DFT results

In experiments on LiH3O2 (C2/m), a = 7.37, b = 8.26, c = 3.19 Å (diffraction, on the paper's own axes). LiH3O2 [C2/m] was studied in r2SCAN+D3(BJ), where its lattice parameter along the a axis equals 7.250 Å, its lattice constant b equals 8.197 Å and its unit cell dimension c equals 3.121 Å.

PoSbI [C2/m] was studied in r2SCAN+D3(BJ), where its lattice parameter along the a axis equals 13.97 Å, its lattice constant b equals 4.330 Å and its unit cell dimension c equals 9.337 Å.

A substitutional F impurity at the O site (3-fold site) in M-europium tantalate (1 in every 16 substituted) was studied in PBEsol, where its lattice parameter along the a axis equals 7.040 Å, its lattice constant b equals 11.10 Å, its unit cell dimension c equals 5.090 Å, its ⟨dNN⟩ at the dopant site equals 2.052 Å and its ΔV/V (per-atom volumes) equals 2.087 %.

Within r2SCAN, Si substituting for Ge (site 2 of 3) in Ti3Ta3Ge4 [C2] (1 in 12) is found to have a lattice parameter along the a axis of 9.548 Å, a lattice constant b of 9.623 Å, a unit cell dimension c of 3.494 Å, an average of the 9 shortest interatomic distances from the doping site of 2.611 Å and a ΔV/V (per-atom volumes) of -0.411 %.

Within r2SCAN, Sc2CrSbO8 [Cmmm] is found to have a lattice parameter along the a axis of 6.513 Å, a lattice constant b of 6.726 Å and a unit cell dimension c of 6.156 Å.

Within r2SCAN, a substitutional W impurity at the Ni site in Cu3Au-type Ni3Sn (1 in every 24 substituted) is found to have a lattice parameter along the a axis of 3.712 Å, an average of the 12 shortest interatomic distances from the doping site of 2.652 Å and a ΔV/V (per-atom volumes) of 1.957 %.

NbIr5Ga4 [P4/mmm] was studied in r2SCAN, where its lattice parameter along the a axis equals 2.934 Å, its unit cell dimension c equals 16.53 Å, its density equals 15.56 g cm⁻³, its mean nearest-neighbour (NN) spacing equals 2.626 Å and its shortest nearest-neighbor distance equals 2.596 Å.

A substitutional Fe impurity at the Mo site (site 1 of 3) in WMo3S6Te2 [P3m1] (1 in every 9 substituted) was studied in r2SCAN+rVV10, where its lattice parameter along the a axis equals 3.265 Å, its unit cell dimension c equals 25.66 Å, its average of the 6 shortest interatomic distances from the doping site equals 2.338 Å and its ΔV/V (per-atom volumes) equals -0.333 %.

Within r2SCAN, CuRhSiS4 [Imma] is found to have a lattice parameter along the a axis of 6.840 Å, a lattice constant b of 6.994 Å and a unit cell dimension c of 9.651 Å.

A substitutional Fe impurity at the Co site in Ti2Mn2IrCoGe2 [P-4m2] (1 in every 4 substituted) was studied in r2SCAN, where its lattice parameter along the a axis equals 4.146 Å, its unit cell dimension c equals 5.896 Å, its average of the 8 shortest interatomic distances from the doping site equals 2.495 Å and its ΔV/V (per-atom volumes) equals -0.034 %.

Co7Ni2Cu [P3m1] was studied in PBEsol, where its lattice parameter along the a axis equals 2.460 Å and its unit cell dimension c equals 20.02 Å.

Within r2SCAN, a substitutional Mn impurity at the Fe site (next to 9 Ni and 3 Pd) in Fe3CoPd2Ni6 [Pm] (1 in every 6 substituted) is found to have a lattice parameter along the a axis of 5.131 Å, a lattice constant b of 3.578 Å, a unit cell dimension c of 8.062 Å, an average of the 12 shortest interatomic distances from the doping site of 2.575 Å and a ΔV/V (per-atom volumes) of 0.469 %.